DFT results

Compound & Space group & Case & Functional & Remark & Result & measured \\
\hline
AsGaMo & I4mm & biaxially strained by +0.8% in the (110) plane & r2SCAN & - & density of states within about 0.2 eV of the Fermi level 0.171 states/eV per atom; mean Fermi velocity 3.706 10⁵ m/s & - \\
β-BFe & Pnma & spin-polarized, FM & PBEsol & - & density of states within about 0.2 eV of the Fermi level 0.784 states/eV per atom; spin polarisation near the Fermi level -75.39 %; largest spin moment on one atom 1.183 μB & BFe (Pnma): ordered moment = 1.1 μB (for Fe, 4 K, magnetisation) \\
Fe2CoNi & P4/mmm & - & LAK & doubtful: it includes the strain energy of another functional's geometry & formation energy -0.1 eV/atom & - \\
AgCu2Sn & Amm2 & -0.75% biaxial strain in the (100) plane & PBEsol & doubtful & strain normal to the (100) plane 0.804 % & - \\
L10 FeNi & - & (001)-plane biaxial strain: +2%, cell clamped out of plane & PBEsol & - & lowest optical phonon at the zone centre (negative if imaginary) 201.8 cm⁻¹ & - \\
Cu$_{2}$O$_{7}$V$_{2}$ & C2/m & - & PBE & - & net magnetic moment 0.0 μB/atom & - \\
tetragonal AgI & P4/nmm & +1.5% biaxial strain in the (001) plane & LDA & - & computed band gap 1.0 eV & unstrained AgI (P63mc): band gap = 2.8 eV \\
C$_{2}$CaIn$_{2}$ & P2/m & - & PBE & - & density of states within about 0.2 eV of the Fermi level 0.289 states/eV per atom & - \\
AlIn$_{3}$P$_{4}$ & P$\bar{4}$3m & +1% [110] uniaxial strain & optB88-vdW & - & hole mass (harmonic mean over directions) 0.224 m_e & - \\
MoS$_{4}$W & Cm & biaxially strained by -2.4% in the (100) plane & r²SCAN+D3(BJ) & - & volume 17 Å³/atom & - \\
F$_{9}$MnNi$_{2}$Rb$_{3}$ & P6$_{3}$/mmc & - & PBE+U & - & volume 15 Å³/atom & - \\
CNNbTa & Pmm2 & biaxially strained by +2.4% in the (010) plane & PBE & - & volume 12 Å³/atom & - \\
Si$_{7}$Sn & P$\bar{4}$3m & - & GFN1-xTB (tight binding) & - & shear modulus (Hill average) 39.37 GPa; Young's modulus (Hill average) 102.3 GPa; elastic constant C11 124.4 GPa; elastic constant C12 65.60 GPa; elastic constant C44 47.89 GPa; Poisson's ratio (Hill average) 0.300 & - \\
CsCl-type AlCo & - & - & PBE & - & density 6.153 g/cm³; mean distance to the nearest neighbour 2.469 Å; lattice constant a 2.852 Å; mean distance from the Co site to its 12 nearest neighbours 2.597 Å & density = 6.1 g/cm³, a = 2.86 Å (CsCl type) \\
Cl$_{4}$N$_{4}$SnTi$_{3}$ & Cmm2 & - & HSE03 & - & computed band gap 2.1 eV & - \\
GeSi & P6$_{3}$/mmc & - & r²SCAN+rVV10 & doubtful: it includes the strain energy of another functional's geometry & formation energy 0.4 eV/atom & - \\